Calculated properties

LDA predicts that Al3Cr [No. 139] (under uniaxial strain of -1% in the [001] direction) (remark: not the ground state) has a net moment of 0.4 μB/atom.
r²SCAN predicts that FeCaAs2O6 [No. 146] has a net moment of 0.4 μB/atom.
LDA gives VMo2WSe8 [No. 156] (remark: doubtful: the smearing may have much effect on the result) a net moment of 0.0 μB/atom.
PBEsol predicts that NiPtFe4 [No. 191] (-2% (0001) biaxial strain) has a net moment of 1.2 μB/atom.
mBJ predicts that MoRaF6 [No. 166] (+2% (11-20) biaxial strain) has a net moment of 0.2 μB/atom.
PBEsol gives SrB2MnO6 [No. 148] (spin spiral with a rotation angle of 120°) a net moment of 0.0 μB/atom.
HSE06 predicts that Mn2V3AlS8 [R-3m] has a net moment of 0.3 μB/atom.
In the lab, unstrained RuSrO3 (orthorhombic distorted perovskite (GdFeO3 type), Pnma) shows a saturation moment per atom of 0.28 μB (high-field magnetization). vdW-DF-C09 predicts that tetragonal perovskite RuSrO3 [No. 140] (+1.2% (100) biaxial strain) has a net moment of 0.3 μB/atom.
PBEsol gives TiCuBaH6 [No. 216] a net moment of 0.1 μB/atom.
r²SCAN gives Co5Ge3 [Cmmm] a net moment of 0.5 μB/atom.
r²SCAN gives CrTa2HfC3 [No. 160] (in the unit cell of HfTa2NbC3) a net moment of 0.3 μB/atom.
optB88-vdW gives PtCo4Ti5 [No. 123] a net moment of 0.3 μB/atom.
HISS gives CoHf4Se8 [No. 12] a net moment of 0.2 μB/atom.
r²SCAN-L predicts that Co2Ru3 [No. 139] has a net moment of 0.6 μB/atom.
optB88-vdW predicts that Ni12Pt2MoCr [No. 65] has a net moment of 0.1 μB/atom.
LDA gives Rh2CoFe5 [No. 139] ((001) in-plane biaxial strain of -2.25%, no out-of-plane cell relaxation) a net moment of 2.1 μB/atom.
vdW-DF-cx gives CuAg2Co3 [No. 12] (in the unit cell of Co3Pt2Cu) a net moment of 0.8 μB/atom.
HSE06 gives ZnFe2Ti [No. 123] (in the unit cell of TiFe2Cd) (remark: doubtful) a net moment of 1.1 μB/atom.
LAK predicts that CoRuMo [No. 194] (in the unit cell of TaRuCo) has a net moment of 0.2 μB/atom.
PBEsol gives HfMn2TeO8 [No. 65] (ferromagnetic) a net moment of 0.5 μB/atom.
PBEsol predicts that FeScBa2O6 [No. 123] (↑↑↓) has a net moment of 0.1 μB/atom.
r²SCAN+rVV10 gives Cr2Se2ClI [No. 25] (+1% (001) biaxial strain) a net moment of 1.0 μB/atom.
PBEsol gives UAg2F6 [No. 189] a net moment of 0.2 μB/atom.
PBEsol predicts that Hf2Nb3CrN6 [P3m1] has a net moment of 0.2 μB/atom.